{"compound": "LuPaO4", "space_group": "#141", "system": "ISPIN = 1", "method": "r2SCAN meta-GGA", "computed band gap [eV]": 2.87}
{"compound": "BiInSe3", "space_group": "#166", "system": "ISPIN = 1", "method": "HSE06+D3", "computed band gap [eV]": 0.86, "experiment": "BiInSe3 (alloy, R-3m): band gap = 0.85 eV (film, optical)"}
{"compound": "BaHgBO3", "space_group": "#12", "method": "HSE06+D3", "computed band gap [eV]": 3.69}
{"compound": "Bi2SnSe4", "space_group": "#166", "method": "HSE06 hybrid DFT", "computed band gap [eV]": 0.74}
{"compound": "ordered Ba0.25Sr0.25Ca0.5Te", "space_group": "#194", "system": "start: r²SCAN", "method": "GW (G0W0@r2SCAN)", "computed band gap [eV]": 2.99}
{"compound": "SrSn2Cl6", "space_group": "#143", "method": "HSE06 hybrid DFT", "computed band gap [eV]": 3.66}
{"compound": "Cd3In2Te6", "space_group": "#146", "method": "HSE06 hybrid DFT", "computed band gap [eV]": 1.45, "experiment": "Cd3In2Te6 (phase not stated): band gap = 1.16 eV (single crystal)"}
{"compound": "MgCdSn2O6", "space_group": "R3", "method": "HSE06 hybrid DFT", "computed band gap [eV]": 3.54}
{"compound": "KBa3Ge4", "space_group": "Pmm2", "method": "r2SCAN meta-GGA", "computed band gap [eV]": 0.00}
{"compound": "LaCu2", "space_group": "#191", "method": "r2SCAN meta-GGA", "computed band gap [eV]": 0.00}
{"compound": "LiTl2YF6", "space_group": "#225", "method": "DD-r2SCANH with spin-orbit coupling", "computed band gap [eV]": 7.03}
{"compound": "NaGeP", "space_group": "#186", "method": "r2SCAN+rVV10", "computed band gap [eV]": 0.82}
{"compound": "SrInON", "space_group": "#186", "method": "HSE06 hybrid DFT", "computed band gap [eV]": 1.84}
{"compound": "BaSnCl4", "space_group": "#38", "method": "HSE06 hybrid DFT", "computed band gap [eV]": 4.05}
{"compound": "Rb2BiReO6", "space_group": "#160", "method": "HSE06 hybrid DFT", "computed band gap [eV]": 3.69}
{"compound": "Sr(OH)Cl", "space_group": "#186", "method": "HSE06 hybrid DFT", "computed band gap [eV]": 6.59}